Computed values

- Zr2Ni2InSb [#122]: r2SCAN meta-GGA CBM effective mass 0.63 m_0
- ScHf3S6 [#12]: r2SCAN meta-GGA occupation n_3d per Sc atom 1.8, occupation n_5d per Hf atom 2.9, occupation n_3p per S atom 4.6, EF-referenced center of mass of the occupied S 3p partial DOS -4.71 eV
- Zr3Ru5B2 [#127]: r2SCAN meta-GGA imaginary part of the interband dielectric function at 0.5 eV 56, imaginary part of the interband dielectric function at 0.75 eV 36, imaginary part of the interband dielectric function at 1 eV 23, imaginary part of the interband dielectric function at 1.25 eV 17, imaginary part of the interband dielectric function at 1.5 eV 16, imaginary part of the interband dielectric function at 2 eV 22
- TiNb6Pt [#38]: r2SCAN meta-GGA occupation n_3d per Ti atom 2.8, EF-referenced center of mass of the occupied Ti 3d partial DOS -1.38 eV, occupation n_4d per Nb atom 4.3, EF-referenced center of mass of the occupied Nb 4d partial DOS -1.78 eV, occupation n_5d per Pt atom 8.7, EF-referenced center of mass of the occupied Pt 5d partial DOS -4.22 eV
- Mg8Pd2Ga [#8]: r2SCAN meta-GGA imaginary part of the interband dielectric function at 0.5 eV 146, imaginary part of the interband dielectric function at 0.75 eV 67, imaginary part of the interband dielectric function at 1 eV 37, imaginary part of the interband dielectric function at 1.25 eV 29, imaginary part of the interband dielectric function at 1.5 eV 27, imaginary part of the interband dielectric function at 2 eV 21
- C12H16CdN2O10 [P-1]: r2SCAN+rVV10 cell volume per atom 8.8 Å³/atom [measured: volume = 9.41 Å³/atom (296 K, diffraction)]
- CeTh5N6 [#12]: r2SCAN meta-GGA magnetic moment 0.00 Bohr magnetons per atom
- Ag2MgSnSe4 [#121]: r2SCAN+rVV10 in-plane (ab) electron effective mass 0.11 m_0, c-axis electron effective mass 0.15 m_0
- M′-neodymium orthotantalate: r2SCAN meta-GGA rigidity modulus 71.7 GPa, modulus of elasticity in tension 187 GPa, Poisson ratio (ν) 0.30, mass per unit volume 8.13 g/cm^3, incompressibility K 156 GPa, elastic anisotropy index Aᵁ 0.25
- BaPb2Se3 [Immm]: HSE06 hybrid DFT computed smallest direct band-gap energy Eg,dir 2.05 eV, computed band-gap energy (incl. SOC) 1.24 eV, computed lowest direct energy gap with spin–orbit effects 1.24 eV
- Hf2IrZn [#123]: r2SCAN meta-GGA ⟨V_Bader⟩(Hf) 14.1 Å3, ⟨V_Bader⟩(Ir) 23.6 Å3, ⟨V_Bader⟩(Zn) 18.4 Å3
- Pt9CuGa2 [P4/mmm]: r2SCAN meta-GGA E_f -0.33 eV/atom